Task: estimate the PET-OMAD-S (machine-learned potential) result for the neutral Ir vacancy (V_Ir) in rutile-type IrO2 (supercell of 24 atoms, under iridium-rich conditions).
Answer: energy of formation 3.06 eV

Task: estimate the DFT (PBEsol) result for Al at the Cd position (Al_Cd) in tetragonal CdS (space group I4/mmm) (1-in-16 doping, with +3% equibiaxial strain parallel to (001)).
Answer: lattice constant a 3.937 Å, c-axis length 5.254 Å, average distance from the impurity site to the 6 nearest atoms 2.507 Å and volume change per atom -0.690 %

Q: What does DFT-LDA give for the (010) face of orthorhombic F4MgSr (space group Cmc2_1) (film thickness 14.7 Å)?
A: The conduction band minimum below the vacuum level is 1.88 eV.

Task: estimate the PET-OMAD-S (machine-learned potential) result for HfMoN2 (space group P-6m2).
Answer: bulk modulus B 285 GPa

Task: estimate the SevenNet-0 (machine-learned potential) result for a neutral Mo vacancy (site 2 of 2) in MoN (space group P63/mmc) (32-atom cell, Mo-rich).
Answer: energy of formation 1.02 eV

Q: What does DFT (PBEsol) give for the (110) face of orthorhombic Fe2PdPt (space group Pmmm) (film thickness 4.3 Å)?
A: The mean density of states in a window of roughly ±0.2 eV centred on EF is 0.927 states/eV per atom, the spin polarisation of the electronic states near the Fermi level is -58.71 % and the largest on-site spin moment is 3.013 Bohr magnetons.

Task: estimate the DFT (PBEsol) result for orthorhombic NbSi8TaTi6 (space group Cmmm).
Answer: formation energy -0.55 eV per atom

Task: estimate the DFT (PBEsol) result for a two-dimensional (2D) nanosheet of Br5ClCrTi (remark: doubtful: the cell and its end members may not have kept one structure).
Answer: mixing enthalpy ΔH_mix with respect to TiCrCl6 and TiCrBr6 in the same 2D structure 0.807 meV per atom

Task: estimate the DFT-LDA result for the neutral Ge vacancy (V_Ge) in orthorhombic GePt4Si3 (space group Pmn2_1) (32 atoms per supercell, pure elements as reference) (remark: doubtful: it includes the strain energy of another functional's geometry).
Answer: energy of formation 1.01 eV

Q: What does MACE-MPA-0+D3(BJ) (machine-learned potential) give for orthorhombic O4SiTi (space group Cmmm)?
A: The volume per atom is 9.1 Å3/atom.

Q: What does DFT (PBE) give for the (010) face of monoclinic AsSSe2Tl3 (space group Cm) (film thickness 9.6 Å) (remark: doubtful: it includes the strain energy of another functional's geometry)?
A: The surface energy σ is 0.15 J/m2.

Q: What does MACE-MPA-0 (machine-learned potential) give for the (111) face of fluorite-type PtSn2 (space group Fm-3m) (film thickness 7.4 Å)?
A: The surface energy σ is 0.51 J/m2.

Q: What does HSE03 give for neutral antisite Te on the Ti sublattice (Te_Ti) in a sheet of STeTi (in-plane strain εxx = εyy = +3%, 36 atoms per cell) (remark: doubtful)?
A: The VBM depth below vacuum is 4.92 eV.

Task: estimate the PET-OMat-S (machine-learned potential) result for rhombohedral Bi2SrZr (space group R-3m).
Answer: frequency of the lowest Γ-point optical mode (negative values denote imaginary frequencies) 81.45 cm⁻¹

Q: What does DFT (PBEsol) give for InGa3Sb4 (space group P-43m) (remark: doubtful)?
A: The polycrystalline transverse sound velocity is 1.729 km/s and the elastic Debye temperature θD is 186.1 K.

Task: estimate the MACE-MPA-0 (machine-learned potential) result for tetragonal CdHg4S5 (space group I-4m2).
Answer: frequency of the lowest Γ-point optical mode (negative values denote imaginary frequencies) 23.27 cm⁻¹

Task: estimate the r2SCAN meta-GGA result for the (100) face of orthorhombic AuGe4K3 (space group Pmmn) (film thickness 16.4 Å).
Answer: conduction band minimum below the vacuum level 2.69 eV

Task: estimate the DFT (PBEsol) result for P at the Si position (P_Si) (next to 2 Ge and 2 Si) in orthorhombic GeSi3 (space group Cmcm) (8.33% P doping).
Answer: lattice constant a 7.762 Å, b 10.95 Å, c-axis length 3.873 Å, average distance from the impurity site to the 4 nearest atoms 2.386 Å and volume change per atom -0.906 %

Q: What does DFT-LDA give for the (0001) face of 4H hexagonal Ag (film thickness 7.3 Å)?
A: The mean density of states in a window of roughly ±0.2 eV centred on EF is 0.306 states/eV per atom.

Q: What does HSE06@PBE give for the (001) surface of rock-salt NaBr (space group Fm-3m) (12.1 Å film)?
A: The conduction band minimum below the vacuum level is 1.99 eV.
Experimentally, NaBr (Fm-3m) has an electron affinity of 0.4 eV (experimental parameter quoted from the review by Poole et al.).

Task: estimate the HSE06@PBE result for a two-dimensional (2D) nanosheet of tetragonal OPb (2 layers thick).
Answer: theoretical bandgap energy 2.86 eV
In experiments on bulk OPb (tetragonal, P4/nmm), the band gap is 1.9 eV (indirect).

Q: What does DFT (PBE) give for the (110) surface of rutile TiO2 (space group P42/mnm) (13.0 Å film)?
A: The conduction band minimum below the vacuum level is 5.22 eV.
Experimentally, TiO2 (rutile, P42/mnm) has an electron affinity of 4 eV (single crystal, derived from Au barrier height, assuming effective mass 9 m0, Au Schottky barrier).

Q: What does DFT (PBE) give for hexagonal Sc6Te2V (space group P-62m) (remark: doubtful: it includes the strain energy of another functional's geometry)?
A: The formation energy is -0.54 eV per atom.

Q: What does PBE+D3(BJ) give for a two-dimensional (2D) nanosheet of rhombohedral GaTe (space group R3m) (3 layers thick)?
A: The cleavage energy is 0.33 J/m2.